{"formula": "Ac2O7Sc2Sr", "sg": "I4/mmm", "xc": "DFT (r2SCAN)", "enthalpy of formation [eV per atom]": -3.65}
{"formula": "As2Rb4Sr", "sg": "Pnma", "xc": "r2SCAN+rVV10", "enthalpy of formation [eV per atom]": -0.63}
{"formula": "Au2CuHf3In3", "sg": "I-4m2", "xc": "DFT (r2SCAN)", "enthalpy of formation [eV per atom]": -0.41}
{"formula": "Li2Mn2O3", "sg": "I-4m2", "xc": "DFT (r2SCAN)", "enthalpy of formation [eV per atom]": -1.90}
{"formula": "Hf4In3", "sg": "P6/mmm", "xc": "DFT-PBE", "enthalpy of formation [eV per atom]": -0.12}
{"formula": "Ir5V3", "sg": "Cmmm", "xc": "DFT-PBE", "enthalpy of formation [eV per atom]": -0.48}
{"formula": "Cu3K3P2", "sg": "R-3m", "xc": "r2SCAN+rVV10", "enthalpy of formation [eV per atom]": -0.40}
{"formula": "Cu2IO6", "sg": "P4_2/mnm", "xc": "r2SCAN+rVV10", "enthalpy of formation [eV per atom]": -0.51}
{"formula": "Cs8Co2S5Br3", "sg": "Cm", "xc": "DFT (r2SCAN)", "enthalpy of formation [eV per atom]": -1.32}
{"formula": "B2Bi2O3Te3", "sg": "P-1", "xc": "r2SCAN+rVV10", "enthalpy of formation [eV per atom]": -1.40}
{"formula": "NaCl-type ytterbium(II) sulfide", "xc": "DFT (r2SCAN)", "enthalpy of formation [eV per atom]": -2.46, "expt.": "formation enthalpy = -97.9 kcal/mol (298 K)"}
{"formula": "SrCo2BeSi", "sg": "P4/nmm", "xc": "DFT (r2SCAN)", "enthalpy of formation [eV per atom]": -0.04}
{"formula": "OsPtZr2", "sg": "Amm2", "xc": "DFT (r2SCAN)", "enthalpy of formation [eV per atom]": -0.76}
{"formula": "CuF2·2H2O", "sg": "C2/m", "xc": "r2SCAN+rVV10", "enthalpy of formation [eV per atom]": -1.35, "expt.": "formation enthalpy = -274.5 kcal/mol for CuF2(H2O)2 (298 K)"}
{"formula": "Tl4WO5", "sg": "Aea2", "xc": "DFT (r2SCAN)", "enthalpy of formation [eV per atom]": -1.38}
{"formula": "cubic antiperovskite manganese copper nitride", "xc": "DFT (r2SCAN)", "enthalpy of formation [eV per atom]": -0.32}
{"formula": "Cl2LiNa", "sg": "Fd-3m", "xc": "DFT-PBE", "enthalpy of formation [eV per atom]": -1.83}
{"formula": "CoHfF6", "sg": "P-1", "xc": "r2SCAN+U", "enthalpy of formation [eV per atom]": -3.43}
{"formula": "AlNbNi2", "sg": "Fm-3m", "xc": "DFT-PBE", "enthalpy of formation [eV per atom]": -0.44}
{"formula": "Mn2As", "sg": "P4/nmm", "xc": "r2SCAN+rVV10", "enthalpy of formation [eV per atom]": -0.38}
{"formula": "GeO2 (germanium(IV) oxide)", "sg": "Pnma", "xc": "r2SCAN+rVV10", "enthalpy of formation [eV per atom]": -1.83, "expt.": "GeO2 (P3121): formation enthalpy = -550 kJ/mol (298 K, thermochemical tables)"}
{"formula": "AsHo3S6", "sg": "R3", "xc": "r2SCAN+rVV10", "enthalpy of formation [eV per atom]": -1.77}
{"formula": "FeCrReO6", "sg": "P-421m", "xc": "r2SCAN+rVV10", "enthalpy of formation [eV per atom]": -1.95}
{"formula": "Ca4Mn3SnO12", "sg": "P21/c", "xc": "r2SCAN+U", "enthalpy of formation [eV per atom]": -2.53}
{"formula": "F6SnSrXe2", "sg": "Fm-3m", "xc": "DFT (r2SCAN)", "enthalpy of formation [eV per atom]": -2.55}
{"formula": "CuMnNaS2", "sg": "P2/m", "xc": "DFT-PBE", "enthalpy of formation [eV per atom]": -0.71}
{"formula": "Lu2NbO5(OH)", "sg": "P21", "xc": "DFT (r2SCAN)", "enthalpy of formation [eV per atom]": -3.06}
{"formula": "CrO3 (chromic anhydride)", "sg": "Ama2", "xc": "r2SCAN+rVV10", "enthalpy of formation [eV per atom]": -1.66, "expt.": "formation enthalpy = -578 kJ/mol, or -1.5 eV/atom (298 K)"}
{"formula": "RbFeF3", "sg": "P-1", "xc": "r2SCAN+U", "enthalpy of formation [eV per atom]": -2.75}
{"formula": "Cs3CuO3", "sg": "P-62m", "xc": "DFT-PBE", "enthalpy of formation [eV per atom]": -0.96}
{"formula": "BaZn2P2", "sg": "I4/mmm", "xc": "DFT (r2SCAN)", "enthalpy of formation [eV per atom]": -0.82}
{"formula": "CMn2", "sg": "P-3m1", "xc": "DFT (r2SCAN)", "enthalpy of formation [eV per atom]": 0.00}